Calculated properties

Q: What does vdW-DF2 give for hexagonal NbSi₂?
A: The cell length a is 4.932 Å and the cell length c is 6.702 Å.
Measurements on it find a = 4.795 Å (hexagonal).

Q: What does PBE+D3 give for K₂Mg(CO₃)₂ (R-3m, rhombohedral)?
A: The cell length a is 5.176 Å and the cell length c is 17.307 Å.
In experiments on K2Mg(CO3)2 (R-3m), a = 5.155, c = 17.31 Å (298 K, synchrotron powder XRD).

Q: What does HSEsol give for ZrB₁₂ (Fm-3m, cubic)?
A: The isotropic modulus of rigidity is 222 GPa, the E (polycrystalline average) is 514 GPa, the ν_iso is 0.158, the elastic stiffness coefficient c11 is 465 GPa, the elastic stiffness coefficient c12 is 143 GPa and the elastic stiffness coefficient c13 is 143 GPa.
When it is measured, the C11 is 443 GPa (low-temperature measurement) and the C12 is 129 GPa (low-temperature measurement).

Q: What does DFT-LDA give for Cr₃B₄ (Immm, orthorhombic)?
A: The magnetization M is 0.0 μB per atom.